Computed values

We ran RPBE on Heusler Ag2LiSn and found that its D(E) averaged from about 0.2 eV below to about 0.2 eV above E_F is 0.246 states/eV per atom and its average band velocity magnitude at E_F is 11.35 10⁵ m/s.

When trigonal lanthanum yttrium aluminum oxide La2YAlO6 (space group No. 156) is calculated with PBEsol, the m_e* is 0.61 m₀.

When sapphire (alumina) (at 5 GPa) is calculated with HSE06@PBE, the calculated direct gap E_g,dir is 8.236 eV. Measurements on Al2O3 (sapphire, R-3c) at ambient pressure find a band gap of 8.86 eV (perpendicular orientation).

We ran LDA+U on T′-lanthanum cuprate (at 2 GPa) and found that its calculated band gap is 0.00 eV.

We ran revPBE on InAlN2 (space group P3m1) (+0.5% biaxial strain in the (0001) plane) and found that its cell volume per atom is 13.7 Å3/atom.

We ran GFN1-xTB (tight binding) on cubic cobalt monosilicide (CoSi) (space group No. 225) and found that its structural energy difference relative to the P213 form is 138.4 meV per atom.

We ran rev-vdW-DF2 on HfO2 (space group Pca21) (+0.8% uniaxial strain along [010]) and found that its m_e* is 2.01 m₀.

When hexagonal yttrium oxysulfide (space group No. 164) (+1% biaxial strain in the (11-20) plane) is calculated with PBE, the m_e* is 0.68 m₀.

When bcc iron (space group No. 229) is calculated with PBEsol, the volumetric mass density is 8.554 g/cm^3, the avg. NN distance r_NN is 2.415 Å, the lattice parameter along the a axis is 2.788 Å and the mean distance between the iron site and the 8 closest atoms is 2.415 Å. When it is measured, the density is 7.874 g/cm³ (at STP) and a = 2.87 Å (298 K).

When monoclinic N2OSiZr (space group No. 9) is calculated with SevenNet-l3i5 (machine-learned potential) (remark: without LO-TO splitting), the highest phonon wavenumber at q = 0 (without LO–TO splitting) is 947 cm⁻¹.

When CoPtAl (space group F-43m) is calculated with SevenNet-0 (machine-learned potential), the lowest ω_opt(Γ) (< 0 if imaginary) is 153.8 cm⁻¹.

When tetragonal calcium bismuth tantalum oxide Ca2BiTaO6 (space group No. 123) is calculated with PBE, the cell volume per atom is 15.2 Å3/atom.

When tetragonal AsGa3P2 (space group No. 119) is calculated with PBEsol, the bulk modulus K is 80 GPa.

We ran HSE06@PBE on orthorhombic silica (SiO2) (space group No. 33) (-1.5% uniaxial strain along [001]) and found that its calculated direct gap E_g,dir is 7.510 eV. In experiments on unstrained SiO2 (P42/mnm), the optical gap is 8.75 eV (single crystal, 290 K, optical absorption threshold).

When Mn4CdO8 (space group R-3m) is calculated with PBE+U, the E_f is -1.79 eV atom⁻¹.

When triclinic H2O3Se (space group No. 1) is calculated with rev-vdW-DF2, the m_e* is 1.18 m₀.

We ran r2SCAN on tetragonal O4SbSc (space group No. 82) and found that its cell volume per atom is 26.6 Å3/atom.

We ran LDA on monoclinic lithium tantalum vanadium oxide Li2TaVO6 (space group No. 12) and found that its cell volume per atom is 10.6 Å3/atom.

When tetragonal lithium barium nitride Li4BaN2 (space group No. 141) is calculated with PBEsol, the lattice parameter along the a axis is 3.833 Å, the unit-cell parameter c is 28.03 Å, the volumetric mass density is 3.114 g/cm^3, the avg. NN distance r_NN is 2.093 Å, the distance from lithium to the closest atom in its first coordination shell is 1.921 Å and the longest Li–neighbour distance in the first coordination sphere is 2.253 Å.

When β-PdZn (space group No. 123) is calculated with PBEsol, the cell volume per atom is 13.7 Å3/atom. Measurements on it find a volume of 14.06 Å³/atom (diffraction).

We ran PBEsol on rhombohedral BiGaInSb (space group No. 160) (+1.5% biaxial strain in the (10-10) plane) and found that its D(E) averaged from about 0.2 eV below to about 0.2 eV above E_F is 0.111 states/eV per atom, its energy difference ΔE with respect to the unstrained lattice is 3.047 meV per atom and its average in-plane normal stress (+ tensile, − compressive) is 1.012 GPa.

We ran PBEsol on rhombohedral yttrium scandium indium nitride YScIn2N4 (space group No. 166) and found that its calculated direct gap E_g,dir is 1.935 eV.

When monoclinic ordered Ge0.5Si0.5O2 (space group No. 5) (+1.5% uniaxial strain along [100]) is calculated with PET-MAD-S 1.6 (machine-learned potential), the energy difference ΔE with respect to the unstrained lattice is 0.704 meV per atom and the σ_uniaxial (tensile > 0) is 0.987 GPa.

When hexagonal barium titanium sulfide (BaTiS3) (space group No. 194) is calculated with LDA, the E_f is -1.87 eV atom⁻¹.

We ran PBEsol+SOC on a nanosheet of ordered Sn0.5Si0.5SSe (+2.4% biaxial strain in its plane) (remark: doubtful) and found that its IP is 5.92 eV.

When Sr3MgO4 (space group P4/mmm) is calculated with HSE03, the calculated band gap is 4.37 eV.

We ran PBE+D3(BJ) on orthorhombic niobium tungsten selenide NbW3Se8 (space group No. 25) (-3% biaxial strain in the (010) plane) and found that its energy difference ΔE with respect to the unstrained lattice is 27.37 meV per atom and its average in-plane normal stress (+ tensile, − compressive) is -7.555 GPa.

When monoclinic hafnium silicate (HfSiO4) (space group No. 5) is calculated with PBE0, the calculated band gap is 6.95 eV. When HfSiO4 (amorphous) is measured, the band gap is 6.0 eV.

When D023 hafnium trialuminide (+2% uniaxial strain along [001]) is calculated with LDA, the D(E) averaged from about 0.2 eV below to about 0.2 eV above E_F is 0.264 states/eV per atom.

When cubic BF4InTe (space group No. 216) is calculated with PET-MAD-S 1.6 (machine-learned potential), the cell volume per atom is 15.3 Å3/atom.

When monoclinic titanium vanadium oxide TiVO4 (space group No. 14) is calculated with r2SCAN, the magnetic moment is 0.17 μB per atom.

When a sheet of GeSb2Se4 is calculated with revPBE (remark: doubtful), the electron affinity χ is 5.58 eV.